Q: What does PBE give for tetragonal Al1 Ge1 La1 (space group I4₁md) (-0.75% [110] uniaxial strain)?
A: The lattice constant a is 4.357 Å, the c is 14.92 Å, the density is 5.592 g/cm3, the mean distance to the closest neighbouring atom is 2.757 Å, the d_min(Al–first shell) is 2.485 Å and the d_max from Al to its first coordination shell is 2.510 Å.
When unstrained Al1 Ge1 La1 (tetragonal, ordered alpha-ThSi2 derivative, I41md) is measured, a = 4.339, c = 14.821 Å (single crystal, 300 K, powder XRD).

Task: estimate the PBE result for rhombohedral Na1 Nb1 O3 (space group R3c).
Answer: lattice constant a 5.553 Å, c 13.91 Å, density 4.395 g/cm3, mean distance to the closest neighbouring atom 2.005 Å and minimum distance from Nb to any other atom 1.893 Å
Experimentally, it has a = 5.481, c = 13.685 Å (12 K, neutron powder diffraction). Experimentally, Na1 Nb1 O3 (lueshite, Pbcm) has a density of 4.575 g/cm³ (X-ray density).

Task: estimate the PBE result for monoclinic Co8 Ir1 Ta2 Ti1 (space group Cm) (biaxial ε_∥ = +2%, (001) plane).
Answer: lattice constant a 9.121 Å, unit-cell parameter b 5.301 Å, c 6.247 Å, density 11.80 g/cm3, mean distance to the closest neighbouring atom 2.548 Å and d_min(Ta–first shell) 2.553 Å

Q: What does PBE+U give for monoclinic Ba3 Co2 O14 Si4 (space group C2)?
A: The lattice constant a is 14.87 Å, the unit-cell parameter b is 8.035 Å, the c is 5.318 Å and the conventional-cell β is 93.80 degrees.

Q: What does r2SCAN give for monoclinic Pb7 S6 Se1 (space group C2/m) (+1% [001] uniaxial strain)?
A: The lattice constant a is 18.48 Å, the unit-cell parameter b is 4.231 Å, the c is 10.50 Å, the density is 7.527 g/cm3, the mean distance to the closest neighbouring atom is 2.989 Å and the d_min(Pb–first shell) is 2.982 Å.

Q: What does PBE give for wurtzite AlN (space group P63mc) (+2% uniaxial strain along [11-20])?
A: The lattice constant a is 3.131 Å, the c is 4.996 Å, the density is 3.170 g/cm3, the mean distance to the closest neighbouring atom is 1.904 Å, the d_min(Al–first shell) is 1.904 Å and the d_max from Al to its first coordination shell is 1.916 Å.
When AlN (hexagonal, P63mc) is measured, a = 3.111, c = 4.974 Å (ceramic, after sintering at 4.95 GPa and 1700 C, X-ray diffraction). When unstrained AlN (hexagonal, P63mc) is measured, the density is 3.26 g/cm³ (theoretical).

Q: What does PBEsol give for monoclinic In1 N6 Sc2 Y3 (space group P2/m) (-0.75% [100] uniaxial strain)?
A: The lattice constant a is 5.702 Å, the unit-cell parameter b is 3.339 Å, the c is 8.164 Å, the density is 5.934 g/cm3, the mean distance to the closest neighbouring atom is 2.316 Å and the d_min(Sc–first shell) is 2.288 Å.

Task: estimate the PBE result for rhombohedral ordered LaAl₀.₅Ga₀.₅O₃ (space group R3̄).
Answer: lattice constant a 5.505 Å, c 13.33 Å, density 6.700 g/cm3, mean distance to the closest neighbouring atom 2.035 Å, d_min(Ga–first shell) 2.004 Å and d_max from Ga to its first coordination shell 2.004 Å

Task: estimate the r2SCAN result for beta-quartz SiO₂ (+4.5% [11̄00] uniaxial strain).
Answer: lattice constant a 5.228 Å, c 5.408 Å, density 2.398 g/cm3, mean distance to the closest neighbouring atom 1.614 Å, d_min(O–first shell) 1.608 Å and d_max from O to its first coordination shell 1.619 Å
Experimentally, unstrained SiO2 (β-quartz, P6222) has a = 4.999, c = 5.459 Å and a density of 2.53 g/cm³ (high-temperature phase).

Task: estimate the PBEsol result for half-Heusler LuNiSb (biaxial ε_∥ = +1.2%, (111) plane).
Answer: lattice constant a 6.217 Å, density 9.829 g/cm3, mean distance to the closest neighbouring atom 2.660 Å, d_min(Ni–first shell) 2.656 Å, d_max from Ni to its first coordination shell 2.704 Å and strain along the (111) plane normal -0.820 %
Experiment gives unstrained LuNiSb (F-43m) a = 6.226 Å (295 K, powder X-ray diffraction).

Task: estimate the r2SCAN result for cubic SrZrO₃ (space group Pm3̄m) (under 4.5 GPa).
Answer: lattice constant a 4.112 Å, density 5.417 g/cm3, mean distance to the closest neighbouring atom 2.226 Å and average Zr-site bond length (6 nearest neighbors) 2.056 Å
Experimentally, SrZrO3 (cubic perovskite, Pm-3m) at ambient pressure has a = 4.154 Å (high-temperature phase, stable above 1360 K) and a density of 5.48 g/cm³ (pycnometry).

Task: estimate the PBE result for orthorhombic Mo2 Si6 V1 (space group Fmmm) (biaxial ε_∥ = -1.5%, (100) plane).
Answer: lattice constant a 4.546 Å, unit-cell parameter b 7.737 Å, c 13.34 Å, density 5.823 g/cm3, mean distance to the closest neighbouring atom 2.550 Å and d_min(V–first shell) 2.540 Å

Task: estimate the PBE result for orthorhombic O24 V1 Zr11 (space group Pmm2).
Answer: lattice constant a 7.262 Å, unit-cell parameter b 10.75 Å, c 5.282 Å, density 5.795 g/cm3, mean distance to the closest neighbouring atom 2.032 Å and d_min(O–first shell) 1.832 Å

Q: What does PBE+D3(BJ) give for orthorhombic Al1 B3 N4 (space group Pmm2)?
A: The lattice constant a is 2.640 Å, the unit-cell parameter b is 6.383 Å, the c is 4.706 Å, the density is 2.417 g/cm3 and the mean distance to the closest neighbouring atom is 1.500 Å.

Q: What does PBEsol give for AuAg3 (space group Pmmn) (+1.2% uniaxial strain along [010])?
A: The lattice constant a is 2.839 Å, the unit-cell parameter b is 9.545 Å, the c is 4.957 Å, the density is 12.87 g/cm3, the mean distance to the closest neighbouring atom is 2.839 Å and the d_min(Ag–first shell) is 2.839 Å.

Q: What does PBEsol give for hexagonal N1 Re3 (space group P6̄m2)?
A: The lattice constant a is 2.807 Å, the c is 7.108 Å, the density is 19.60 g/cm3, the mean distance to the closest neighbouring atom is 2.284 Å, the d_min(N–first shell) is 2.150 Å and the d_max from N to its first coordination shell is 2.150 Å.
In experiments on it, a = 2.811, c = 7.154 Å.

Task: estimate the PBEsol result for Ba2ZrTiO6 (space group Amm2) (+3% biaxial strain in the (001) plane).
Answer: lattice constant a 8.330 Å, unit-cell parameter b 6.026 Å, c 5.778 Å, density 5.837 g/cm3, mean distance to the closest neighbouring atom 2.136 Å and d_min(O–first shell) 1.843 Å

Task: estimate the r2SCAN result for orthorhombic ordered ZnS₀.₂Se₀.₄Te₀.₄ (space group Imm2) (-1.6% [100] uniaxial strain).
Answer: lattice constant a 4.042 Å, unit-cell parameter b 4.109 Å, c 29.03 Å, density 5.318 g/cm3, mean distance to the closest neighbouring atom 2.468 Å and d_min(Te–first shell) 2.596 Å

Q: What does PBE give for tetragonal B2 Cr3 Os5 (space group P4/mbm)?
A: The lattice constant a is 9.248 Å and the c is 2.902 Å.

Task: estimate the PBEsol result for HfTi3N4 (space group C2/m) (+1.2% biaxial strain in the (100) plane).
Answer: lattice constant a 9.966 Å, unit-cell parameter b 3.076 Å, c 10.63 Å, density 7.826 g/cm3, mean distance to the closest neighbouring atom 2.107 Å and d_min(Hf–first shell) 2.168 Å

Task: estimate the PBEsol result for rhombohedral Ge5 Si9 (space group R3m).
Answer: lattice constant a 3.896 Å, c 66.74 Å, density 3.497 g/cm3, mean distance to the closest neighbouring atom 2.376 Å, d_min(Ge–first shell) 2.388 Å and d_max from Ge to its first coordination shell 2.411 Å

Q: What does r2SCAN give for TiTaNb2N4 (space group P3m1) (-1.5% biaxial strain in the (0001) plane)?
A: The lattice constant a is 2.913 Å, the c is 11.02 Å, the density is 9.651 g/cm3, the mean distance to the closest neighbouring atom is 2.164 Å, the d_min(N–first shell) is 2.134 Å and the d_max from N to its first coordination shell is 2.203 Å.

Task: estimate the PBE result for orthorhombic C3 Si2 Sn3 (space group Amm2) (under 9 GPa).
Answer: lattice constant a 3.268 Å, unit-cell parameter b 6.097 Å, c 13.28 Å, density 5.629 g/cm3, mean distance to the closest neighbouring atom 1.959 Å and d_min(Si–first shell) 2.083 Å

Task: estimate the PBEsol result for monoclinic Hf2 Nb1 O8 Ti1 (space group P2).
Answer: lattice constant a 5.555 Å, unit-cell parameter b 5.559 Å, c 5.755 Å, density 6.657 g/cm3, mean distance to the closest neighbouring atom 1.993 Å and conventional-cell β 118.5 degrees

Task: estimate the PBEsol result for gaspéite (NiCO₃).
Answer: lattice constant a 4.575 Å, c 14.48 Å, density 4.508 g/cm3 and mean distance to the closest neighbouring atom 1.444 Å
When it is measured, a = 4.598, c = 14.723 Å (calcite type, 299 K, X-ray diffraction) and the density is 4.3886 g/cm³ (X-ray density).

Task: estimate the r2SCAN result for trigonal Ag2 Au3 In3 Pd4 (space group P3̄m1) (under 3 GPa).
Answer: lattice constant a 4.567 Å, c 11.25 Å, density 12.88 g/cm3, mean distance to the closest neighbouring atom 2.755 Å, d_min(Au–first shell) 2.756 Å and d_max from Au to its first coordination shell 3.244 Å

Task: estimate the PBEsol result for orthorhombic Bi1 Nb1 O4 (space group Cmmm).
Answer: lattice constant a 7.172 Å, unit-cell parameter b 7.265 Å, c 3.215 Å, density 7.253 g/cm3 and mean distance to the closest neighbouring atom 2.032 Å
Experimentally, Bi1 Nb1 O4 (phase not stated) has a density of 7.297 g/cm³ (from XRD lattice parameters).

Task: estimate the PBE+D3(BJ) result for trigonal ordered In₀.₂₅Ga₀.₇₅Te₀.₅Se₀.₅ (space group P3m1) (-1% [0001] uniaxial strain).
Answer: lattice constant a 4.002 Å, c 16.18 Å, density 5.454 g/cm3, mean distance to the closest neighbouring atom 2.572 Å, d_min(Ga–first shell) 2.442 Å and d_max from Ga to its first coordination shell 2.650 Å

Task: estimate the PBEsol result for CdZn2O3 (space group Imm2) (+1% biaxial strain in the (001) plane).
Answer: lattice constant a 3.345 Å, unit-cell parameter b 10.15 Å, c 4.663 Å, density 6.111 g/cm3, mean distance to the closest neighbouring atom 2.008 Å and d_min(Zn–first shell) 1.968 Å

Task: estimate the PBE result for orthorhombic Ge1 Ni1 Pd1 Si1 (space group Pmc2₁).
Answer: lattice constant a 3.448 Å, unit-cell parameter b 6.064 Å, c 5.518 Å, density 7.652 g/cm3, mean distance to the closest neighbouring atom 2.377 Å and d_min(Ni–first shell) 2.358 Å

Q: What does PBEsol give for ScInN2 (space group P4/mmm) (+3% uniaxial strain along [001])?
A: The lattice constant a is 3.190 Å, the c is 4.738 Å, the density is 6.469 g/cm3, the mean distance to the closest neighbouring atom is 2.255 Å, the d_min(Sc–first shell) is 2.255 Å and the d_max from Sc to its first coordination shell is 2.369 Å.

Task: estimate the PBEsol result for AuCu3In2 (space group P-6m2).
Answer: lattice constant a 4.522 Å, c 5.445 Å, density 10.63 g/cm3 and mean distance to the closest neighbouring atom 2.596 Å